Computed values

When CdTi2C [P6_3/mmc] is calculated with r2SCAN, from the optical spectrum, the Drude plasma frequency is 4.18 eV.
When Bi4ThTe [P4/nmm] is calculated with r2SCAN, from the optical spectrum, the Drude plasma frequency is 6.40 eV.
When YB6 [Pm-3m] is calculated with r2SCAN, from the optical spectrum, the Drude plasma frequency is 5.88 eV. Experimentally, it has a plasma energy of 5.2 eV (by optical spectroscopy, on a single crystal).
We ran r2SCAN+rVV10, from the optical spectrum on Na2CaHg [P4mm] and found that its Drude plasma frequency is 4.46 eV.
We ran r2SCAN, from the optical spectrum on Pt3Ge2 [Cmcm] and found that its Drude plasma frequency is 5.30 eV.
We ran r2SCAN+rVV10, from the optical spectrum on Zr3NaAsS4 [P3m1] and found that its Drude plasma frequency is 2.91 eV.
When PdCa3Ba [Pm-3m] is calculated with r2SCAN, from the optical spectrum, the Drude plasma frequency is 2.79 eV.
When AlB2-type LuB2 is calculated with r2SCAN, from the optical spectrum, the Drude plasma frequency is 5.84 eV.